Superconducting temperature, by material and method

LaPd2Al3 (P6/mmm)
- measured: 0.8 K
- calculated, isotropic Eliashberg theory in r2SCAN: 0.5 K
- calculated, anisotropic Eliashberg theory in r2SCAN: 0.8 K
- calculated, DFT (r2SCAN): 0.53 K
- calculated, r2SCAN, by McMillan's formula: 0.6 K
- calculated, r2SCAN, by Allen and Dynes formula: 0.61 K

NiAs-type PtSb (P63/mmc)
- measured: 2.1 K (B8_1)
- calculated, DFT (r2SCAN): 1.9 K
- calculated, r2SCAN, by Allen and Dynes formula: 2.2 K
- calculated, PBEsol with spin–orbit coupling: 1.5 K
- calculated, isotropic Eliashberg theory in PBEsol: 1.3 K
- calculated, PBEsol with spin–orbit coupling, by McMillan's formula: 1.7 K
- calculated, PBEsol with spin–orbit coupling, by Allen and Dynes formula: 1.8 K
- calculated, anisotropic Eliashberg theory in PBEsol: 1.6 K
- calculated, r2SCAN, by McMillan's formula: 2.1 K

SrBi3 (Pm-3m)
- measured: 5.62 K (L1_2)
- measured: 5.5 K (half of normal resistance lost)
- measured: 5.75 K (by magnetisation and heat capacity, on a single crystal)
- calculated, PBEsol with spin–orbit coupling, by Allen and Dynes formula: 4.1 K
- calculated, r2SCAN, by Allen and Dynes formula: 5.1 K
- calculated, Eliashberg theory (on r2SCAN's linear response, with PBEsol's spin-orbit correction), by isotropic Eliashberg theory: 6.5 K
- calculated, isotropic Eliashberg theory in r2SCAN: 4.8 K
- calculated, PBEsol with spin–orbit coupling, by McMillan's formula: 3.9 K
- calculated, PBEsol with spin–orbit coupling: 3.9 K
- calculated, r2SCAN, by McMillan's formula: 4.6 K
- calculated, DFT (r2SCAN): 4.8 K

La3Pt4 (R-3)
- measured: 0.51 K (at the onset of shielding, by AC susceptibility, on a polycrystal)
- calculated, isotropic Eliashberg theory in r2SCAN: 0.4 K
- calculated, anisotropic Eliashberg theory in r2SCAN: 0.4 K